DFT results

Task: estimate the r2SCAN+rVV10 result for 2H-molybdenum disulfide (remark: without LO-TO splitting).
Answer: ω$_{max}$(Γ) 475 cm^-1
As measured, it has a highest zone-centre phonon of 470 cm⁻¹ (300 K, infrared reflectivity).

Task: estimate the r2SCAN+U result for Zn$_2$Fe$_3$RhO$_8$ [R$\bar{3}$m].
Answer: centroid of the Zn-projected phonon DOS 184 cm^-1, centroid of the Fe-projected phonon DOS 244 cm^-1, centroid of the Rh-projected phonon DOS 248 cm^-1 and centroid of the O-projected phonon DOS 459 cm^-1

Task: estimate the PBEsol + SOC result for Ca$_6$Sn$_2$ON [Fm$\bar{3}$m].
Answer: temperature coefficient of resistivity at 300 K 0.37 % per K, electrical resistivity at 77 K 6.8 μΩ cm, electrical resistivity ρ at 300 K of a 8 nm wire oriented along the most favourable of the three axes 75 μΩ cm, current-weighted carrier mean free path ℓ (300 K) 7.7 nm, transport relaxation time τ$_{tr}$ (Drude model, 300 K) 17 fs and κ$_e$ (Wiedemann–Franz, 300 K) 17 W/(m K)

Q: What does r²SCAN give for YNb3S6 [P63/mcm]?
A: The Y root mean square displacement (1D RMSD) at 0 K is 0.039 Å, the Nb root mean square displacement (1D RMSD) at 0 K is 0.032 Å and the S root mean square displacement (1D RMSD) at 0 K is 0.045 Å.

Task: estimate the r2SCAN and r2SCAN+rVV10 result for TlSbP$_2$S$_6$ [P2$_1$] (remark: signs depend on the cell's orientation).
Answer: lattice contribution to the linear electro-optic coefficient r$_{22}$ -5.23 pm/V, lattice contribution to the linear electro-optic coefficient r$_{61}$ -4.59 pm/V, lattice contribution to the linear electro-optic coefficient r$_{12}$ -3.75 pm/V, lattice contribution to the linear electro-optic coefficient r$_{52}$ 2.19 pm/V, lattice contribution to the linear electro-optic coefficient r$_{41}$ 1.76 pm/V and lattice contribution to the linear electro-optic coefficient r$_{63}$ 1.27 pm/V

Task: estimate the r²SCAN result for NaInSi$_2$O$_6$ [C2/c].
Answer: highest polar LO phonon frequency 1152 cm^-1

Task: estimate the r²SCAN result for BaNdCuO$_2$(BO$_3$) [P4bm] (at 300 kelvin).
Answer: median v$_g$ of heat-carrying phonons along the direction of lowest κ 2.2 km s⁻¹ and median lifetime of heat-carrying phonons along the direction of lowest thermal conductivity 11 ps

Task: estimate the r2SCAN + SOC result for valence-band holes in CuScTiS$_4$ [Imma] (remark: The undoped crystal's own electrons and holes change the coefficient by 10 μV/K or more up to 10²⁰ per cm³ at 300 K, up to 10²⁰ at 600 K and up to 10²⁰ at 900 K, and the second set's often at heavier doping and lower temperature too. Those values hang on the overlap, and on giving electrons and holes the same relaxation time. r2SCAN can close a real gap. HSE06 gives these bands a gap of 0.34 eV).
Answer: 900 K Seebeck coefficient when doped to 1e+18 carriers per cubic centimeter 39 μV K⁻¹, 900 K Seebeck coefficient when doped to 1e+19 carriers per cubic centimeter 43 μV K⁻¹, 900 K Seebeck coefficient when doped to 1e+20 carriers per cubic centimeter 82 μV K⁻¹ and 900 K Seebeck coefficient when doped to 1e+21 carriers per cubic centimeter 110 μV K⁻¹

Task: estimate the HSE06 result for CaAl2Si2-type BaMg$_2$As$_2$.
Answer: optical permittivity ε$_{opt}$ 7.80, refractive index 2.79, optical birefringence 0.033, R (below E$_g$) 0.223 and electronic polarizability volume 22.1 Å³ per formula unit

Q: What does HSE06 + SOC give for free carriers (electrons) in CaLa$_2$Te$_4$ [I$\bar{4}$2d]?
A: The 900 K Seebeck coefficient when doped to 1e+18 carriers per cubic centimeter is -676 μV K⁻¹, the 900 K Seebeck coefficient when doped to 1e+19 carriers per cubic centimeter is -480 μV K⁻¹, the 900 K Seebeck coefficient when doped to 1e+20 carriers per cubic centimeter is -296 μV K⁻¹ and the 900 K Seebeck coefficient when doped to 1e+21 carriers per cubic centimeter is -136 μV K⁻¹.

Q: What does HSE06 + SOC give for electrons in ThP2O7 [Pa-3]?
A: The 900 K Seebeck coefficient when doped to 1e+18 carriers per cubic centimeter is -551 μV K⁻¹, the 900 K Seebeck coefficient when doped to 1e+19 carriers per cubic centimeter is -354 μV K⁻¹, the 900 K Seebeck coefficient when doped to 1e+20 carriers per cubic centimeter is -168 μV K⁻¹ and the 900 K Seebeck coefficient when doped to 1e+21 carriers per cubic centimeter is -31 μV K⁻¹.

Task: estimate the r2SCAN + SOC result for valence-band holes in RbBe$_2$F$_5$ [C2] (remark: The holes are so heavy that they may hop rather than move in bands, which the calculation assumes).
Answer: peak relaxation-time-normalized power factor at 300 K 14 ×10¹⁰ W/(m K² s), peak relaxation-time-normalized power factor at 600 K 13 ×10¹⁰ W/(m K² s) and peak relaxation-time-normalized power factor at 900 K 12 ×10¹⁰ W/(m K² s)

Task: estimate the HSE06 + SOC result for free carriers (electrons) in cobalt triphosphide skutterudite.
Answer: 600 K Seebeck coefficient when doped to 1e+18 carriers per cubic centimeter 26 μV K⁻¹, 600 K Seebeck coefficient when doped to 1e+19 carriers per cubic centimeter -247 μV K⁻¹, 600 K Seebeck coefficient when doped to 1e+20 carriers per cubic centimeter -228 μV K⁻¹ and 600 K Seebeck coefficient when doped to 1e+21 carriers per cubic centimeter -118 μV K⁻¹

Q: What does r2SCAN + SOC give for InGa$_2$Sb$_3$ [Cc] (remark: The undoped crystal's own electrons and holes change the coefficient by 10 μV/K or more up to 10¹⁸ per cm³ at 300 K, up to 10¹⁹ at 600 K and up to 10¹⁹ at 900 K, and the second set's often at heavier doping and lower temperature too. Those values, of which some even have their sign reversed, hang on the gap, and on giving electrons and holes the same relaxation time. r2SCAN usually makes a gap too narrow. HSE06 gives these bands a gap of 0.40 eV)?
A: The Seebeck coefficient at zero doping and 300 K with 1/τ(E) ∝ DOS(E) is -142 μV K⁻¹, the Seebeck coefficient at zero doping and 600 K with 1/τ(E) ∝ DOS(E) is -70 μV K⁻¹ and the Seebeck coefficient at zero doping and 900 K with 1/τ(E) ∝ DOS(E) is -61 μV K⁻¹.

Task: estimate the HSE06 result for strontium orthoplumbate [Pbam].
Answer: optical permittivity ε$_{opt}$ 3.99, refractive index 2.00, optical birefringence 0.125, R (below E$_g$) 0.111 and electronic polarizability volume 13.1 Å³ per formula unit

Q: What does r2SCAN+rVV10 and r2SCAN give for indium sulfide [I4$_1$md]?
A: The piezoelectric stress coefficient e$_{33}$ maximized over crystal orientation is 0.19 C/m2, the maximum longitudinal piezoelectric strain constant is 5.8 pC/N, the maximum shear piezoelectric charge constant is 13.0 pC/N, the absolute value of the hydrostatic piezoelectric modulus d$_h$ is 3.1 pC/N, the maximum longitudinal g coefficient is 95.4 mV m/N and the maximum k_t² is 1.5 %.